DFT results

cubic strontium cobaltite; PBE; magnetic moment 0.5 Bohr magnetons per atom [measured: net moment 0.5 μB/atom (on a bulk sample)]